DFT results

compound & symmetry & system & theory & computed band gap [eV] & measured \\
\hline
W$_{2}$MoGeC$_{4}$ & P3m1 & (11$\bar{2}$0) in-plane biaxial strain of +1% & r2SCAN & 0.00 & - \\
Rb$_{2}$Li$_{2}$CaZnSe$_{4}$ & C222 & under +2.25% shear between [010] and [001] & PBEsol+D3(BJ) & 2.17 & - \\
ordered Cs$_{0.5}$Na$_{0.5}$SnCl$_{3}$ & R3 & - & rSCAN & 3.44 & - \\
HfRuNiSi$_{2}$ & I$\bar{4}$m2 & - & HSE06 & 0.00 & - \\
Ru$_{3}$LiSi$_{2}$ & P4/mmm & in the unit cell of Ru$_{3}$ZnSi$_{2}$ & r2SCAN & 0.00 & - \\
ordered Hg$_{0.75}$Zn$_{0.25}$S & Amm2 & P = 2 GPa & HSE06 & 0.95 & - \\
Ba3In2O6 & I4/mmm & +2% biaxial strain in the (110) plane & M08-SO & 4.30 & unstrained Ba3In2O6 (tetragonal, I4/mmm): band gap 2.8 eV (powder) \\
AlSnRbF6 & P1 & - & HSE06 & 5.82 & - \\